First-principles data

| crystal | symmetry | system | theory | calculated bandgap [eV] | observed |
|---|---|---|---|---|---|
| rhombohedral SrIrZn₂ | R3m | -3% biaxial strain in the (0001) plane | hybrid DFT (HSE06) | 0.00 | - |
| tetragonal YSc₅Al₄ | P4/mmm | - | r2SCAN+D3(BJ)-ATM | 0.00 | - |
| Ga4AlN4As | I-4m2 | - | HSE12 | 0.00 | - |
| cubic Li₄HF₃ | Pm3̄m | +2.25% shear strain between [110] and [001] | DD-r2SCANH | 11.49 | - |
| orthorhombic Mo₃Al₅ | Fmm2 | - | HSEsol | 0.00 | - |
| orthorhombic ordered Mg₀.₇₅Zn₀.₂₅O | Cmmm | at 2 GPa | DFT (r2SCAN) | 4.29 | - |
| pyrite-type RuTe₂ | - | at 2 GPa | LAK | 0.54 | RuTe2 (Pa-3) at ambient pressure: band gap 0.39 eV (single crystal, optical absorption) |
| rhombohedral KVCl₆ | R3̄ | on the lattice of RbVCl6 | DD-PBE0 | 2.49 | - |
| cubic YCo₂Sn | Fm3̄m | - | PBEsol+DMFT | 0.00 | - |
| hexagonal Pd₃Ni₃Ge₂Si | P6̄2m | - | DFT-LDA | 0.00 | - |
| Pd8Te | I4/mmm | -2% uniaxial strain along [001] | hybrid DFT (HSE06) | 0.00 | - |
| cubic YNbO₄ | F4̄3m | - | AM05 | 4.69 | YNbO4 (monoclinic fergusonite, C2/c): band gap 4.56 eV (powder, 300 K, diffuse reflectance) |